How well do first-principles methods describe LaRu4Cu3O12 (Im-3)?

### Lattice constant a
| source | value | notes |
|---|---|---|
| r²SCAN | 7.451 Å | calculated |
| measured | 7.477 Å | 295 K, powder X-ray diffraction |
| measured | 7.475 Å | 175 K, neutron powder diffraction |
| measured | 7.478 Å | 295 K, powder X-ray diffraction |

### Debye temperature
| source | value | notes |
|---|---|---|
| r²SCAN | 535 K | calculated |
| measured | 480 K | polycrystal, calorimetric, T³ term of the heat capacity |